At the PBEsol level, TaNbP2 (space group Imm2) shows a configurational energy (C2 ordering taken as zero) of -0.360 meV atom⁻¹.
According to vdW-DF-cx, wurtzite magnesium sulfide (space group P63mc) has a calculated direct gap Eg,dir of 3.431 eV.
At the r2SCAN level, Ta2NbC3 (space group Immm) shows a formation energy per atom of -0.73 eV per atom.
According to PBE, fluorite-type CoSi2 (space group Fm-3m) has a mean density of states in a window of roughly ±0.2 eV centred on EF of 0.351 states/eV per atom and an average Fermi velocity of 7.369 10⁵ m/s.
At the PET-OMat-S (machine-learned potential) level, WCoGe (space group P-62m) shows an atomic volume of 13.5 A^3/atom.
At the PBEsol level, W3Mo2 (space group Fmmm) (ε_biax = -3% in the (001) plane) (remark: doubtful) shows an energy relative to the unstrained structure of 50.90 meV atom⁻¹.
According to PBEsol, FeTe (space group Cmcm) (remark: doubtful) has a unit cell dimension a of 3.824 angstrom and a lattice parameter c of 5.260 angstrom.
At the PBEsol level, Ta4NbN5 (space group P-6m2) shows a unit cell dimension a of 2.926 angstrom, a lattice parameter c of 14.34 angstrom, a crystallographic density Dx of 13.85 g cm⁻³ and a mean NN distance of 2.213 angstrom.
Measurements on unstrained InN (P63mc) find a volume of 15.39 Å³/atom (diffraction). At the LDA level, indium nitride (ε_biax = +1.6% in the (0001) plane) shows an atomic volume of 15.3 A^3/atom.
At the SevenNet-l3i5 (machine-learned potential) level, Co2Ni3Si10 (space group Immm) shows an atomic volume of 13.0 A^3/atom.
According to PBE+U, KTmCoF6 (space group P321) has a formation energy per atom of -3.47 eV per atom.
According to HSE06@PBE, BaSrZr2O6 (space group P4/mmm) (+3% biaxial (001) strain at constant perpendicular cell length) has a calculated band gap of 4.88 eV.